compound & symmetry & case & method & computed energy gap [eV] & measured \\
\hline
Tl2Hg3S4 & C2/c & on the r2SCAN+rVV10 structure & G0W0@r2SCAN & 2.51 & optical gap = 2.05 eV (at an unstated temperature) \\